First-principles data

r²SCAN predicts that Zn2BeSi2O7 (P-421m) has a crystallographic density D_x of 4.07 g/cm³ and a cohesive energy (E_coh) of 5.40 eV per atom.

r²SCAN gives YbFeRuP2 (No. 119) a largest atom-resolved magnetic moment of 1.04 μB, a saturation magnetization of 0.00 T, an unsigned degree of spin polarisation at E_F of 0.0 % and an energy gain of the FM state over the most stable alternative spin configuration of -5 meV per magnetic atom.

r2SCAN with independent particles and HSE06's gap, at long wavelengths gives LuGaF6 (No. 148) (gap: HSE06, wavelength: 589, thickness: 500) a n(0) (IPA) of 1.42 and an independent-particle birefringence Δn in the long-wavelength limit of 0.001.

r²SCAN gives plutonium hexaboride (No. 221) an atomic volume of 9.9 Å³ per atom. In experiments on PuB6 (Pm-3m), the volume is 10.14 Å³/atom (diffraction).